DFT results

Compound, Space group, Case, Theory, Remark, Calculated VBM–CBM gap [eV], measured
PbSe, F-43m, -, GW (G0W0 from PBE), -, 0.9, PbSe (phase not stated): band gap 0.27 eV (bulk)
monoclinic B1 N4 Sc3, #6, -, RPBE, -, 0.7, -
cubic Pd1 Sn1 Th1, #216, on the lattice of ThNiSn, AM05, -, 0.2, -
SiGeO4, P-4m2, -, LDA, doubtful: it relaxed to a cell whose proportions differ from the given one's by over 8%, 2.8, -
trigonal O2 Ti1, #154, "+2.4% biaxial strain in the (11-20) plane, other dimensions held", r2SCAN, -, 3.6, unstrained O2 Ti1 (phase not stated): band gap 3.1 eV (298 K)
MoSSe, P-3m1, -, GW (G0W0 from PBE), doubtful, 1.0, "MoSSe (P3m1): optical gap 1.68 eV (film, 1 layer, photoluminescence)"
Ga4AlP5, R3m, +2.25% shear strain between [11-20] and [1-100], r2SCAN, -, 1.7, -
C54 TiSi2, #70, at 5 GPa, LAK, -, 0.0, "TiSi2 (Fddd) at ambient pressure: band gap 0 eV (a metal, no gap)"
tetragonal As1 Ba1 Ni2 P1, #99, spins alternating (001) planes, TPSS, -, 0.0, -
orthorhombic ordered W0.75Mo0.25Se2, #25, +3% biaxial strain in the (010) plane, LDA, -, 0.7, -
tetragonal Nb1 O6 Sc1 Sr2, #123, -, HSE06, -, 1.9, -
SnZnO2, P4mm, -, r²SCAN+D3(BJ), -, 0.0, -
rhombohedral Al1 Ga1 O3, #161, -, HSE06@PBE, -, 5.3, "Al1 Ga1 O3 (alloy, R-3c): band gap 6.45 eV (film, XPS energy-loss onset)"
tetragonal ordered Cd0.5Zn0.5Te, #115, on the lattice of HgZnTe2, PBEsol, -, 0.8, -
Ga2AlAs3, Cm, -, HSE06@PBE, -, 1.2, -
trigonal Mg2 S3 Se1 Zn2, #156, +1.6% biaxial strain in the (10-10) plane, HSE06@PBE, -, 2.8, -
cubic Laves phase HfMo2, -, +0.5% uniaxial strain along [110], revPBE, -, 0.0, "unstrained HfMo2 (Laves): band gap 0 eV (a metal, no gap)"
As1 Bi1 Se2 Te1, -, "isolated sheet, on the lattice of BiSbSe2Te", WC, -, 0.6, -
tetragonal Bi1 N2 Th2, #139, at 1 GPa, LDA, -, 0.0, -
skutterudite NiSb3, -, -0.5% biaxial strain in the (110) plane, PBE, -, 0.0, -
monoclinic ordered SnS1.5Se0.5, #8, +1.5% biaxial strain in the (100) plane, HSE06@PBE, -, 1.6, -
orthorhombic ordered Ge0.25Si0.75O2, #42, -, PBE+rVV10L, -, 4.3, -
rock-salt MgS, #225, -, LDA, -, 2.6, -
monoclinic Nb1 O4 W1, #14, -, LAK, -, 0.0, -